DFT results

Crystal; Space group; Case; Method; Remark; Result; experiment
MgNi2Sn; Fm-3m; -; SevenNet-l3i5 (machine-learned potential); -; volume 14.6 Å³/atom; volume 14.17 Å³/atom (diffraction)
Pb3Sn3WO12; R3, rhombohedral; -; rSCAN; doubtful: it includes the strain energy of another functional's geometry; energy of formation -1.70 eV/atom; -
Nb2CS2; -; 2D sheet, uniaxially strained by +2% along a shortest lattice vector; DFT (LDA); -; "mean distance to the nearest neighbour 2.307 Å; height between the outermost atoms 5.585 Å; shortest distance from S to its first shell of neighbours 2.471 Å; longest distance from S to its first shell of neighbours 2.480 Å; transverse strain in the plane -0.446 %"; -
MoTiS2Se2; P3m1; -; rev-vdW-DF2; -; calculated band gap 0.00 eV; -
Al2S3; Cc, monoclinic; -; vdW-DF-cx; -; mean electron mass 0.50 m_e; -
Fe4PtNi3; Cmmm, orthorhombic; uniaxial strain ∥ [010]: +1%; DFT-PBE; -; volume 12.1 Å³/atom; -
ScCuTe2; P3m1, trigonal; -; GW (G₀W₀@PBEsol); -; calculated band gap 0.94 eV; -
Al2InN3; P-3m1; +2% biaxial strain in the (0001) plane; DFT-PBE; -; strain normal to the (0001) plane -0.588 %; -